Calculated properties

Task: estimate the PBE result for hexagonal NbHS₂ [P6₃/mmc, no. 194].
Answer: heat of formation -0.86 eV/atom

Q: What does r2SCAN+U give for triclinic Cs₃Fe₂W₉O₃₀ [P1, no. 1]?
A: The heat of formation is -2.18 eV/atom.

In the lab, LiNiO2 (R-3m) shows a formation enthalpy of -1.537 eV/atom (powder, 298 K, high-temperature oxide melt drop solution calorimetry).
Q: What does r2SCAN+U give for monoclinic LiNiO₂ [C2/c, no. 15]?
A: The heat of formation is -1.50 eV/atom.

Task: estimate the PBE result for T′-La₂PdO₄ [I4/mmm, no. 139] (without spin polarization).
Answer: heat of formation -2.56 eV/atom

Task: estimate the r2SCAN result for trigonal NaOsAsO₆ [P312, no. 149].
Answer: heat of formation -1.32 eV/atom

Task: estimate the r2SCAN result for 2H delafossite AuAlO₂.
Answer: heat of formation -2.06 eV/atom

Task: estimate the PBE result for Ca3Au3Sb4 [I-43d].
Answer: heat of formation -0.66 eV/atom

Q: What does r2SCAN+rVV10 give for monoclinic Rb₂MgSiS₄ [C2, no. 5]?
A: The heat of formation is -1.38 eV/atom.

In the lab, CrF2 (P21/c) shows a formation enthalpy of -762 kJ/mol, or -2.63 eV/atom (298 K).
Q: What does r2SCAN+U give for orthorhombic CrF₂ [Cmce, no. 64]?
A: The heat of formation is -2.66 eV/atom.

Q: What does r2SCAN give for orthorhombic AcRhO₃ [Pnma, no. 62]?
A: The heat of formation is -2.36 eV/atom.

Q: What does r2SCAN give for cubic DyRh₃C [Pm3̄m, no. 221]?
A: The heat of formation is -0.58 eV/atom.

Q: What does r2SCAN give for monoclinic K₂Os₃O₈ [C2/m, no. 12]?
A: The heat of formation is -1.30 eV/atom.

Task: estimate the HSE06 result for TlYbF3 [Pm-3m].
Answer: heat of formation -2.99 eV/atom

Q: What does r2SCAN+rVV10 give for tetragonal MnSbO₄ [I4₁md, no. 109]?
A: The heat of formation is -1.85 eV/atom.

Q: What does r2SCAN+U give for triclinic Na₂CuFeO₄ [P1̄, no. 2]?
A: The heat of formation is -1.46 eV/atom.

Experimentally, CdSb (Pbca) has a formation enthalpy of -14.4 kJ/mol (298 K).
Q: What does r2SCAN+rVV10 give for cubic CdSb [Fm3̄m, no. 225]?
A: The heat of formation is 0.07 eV/atom.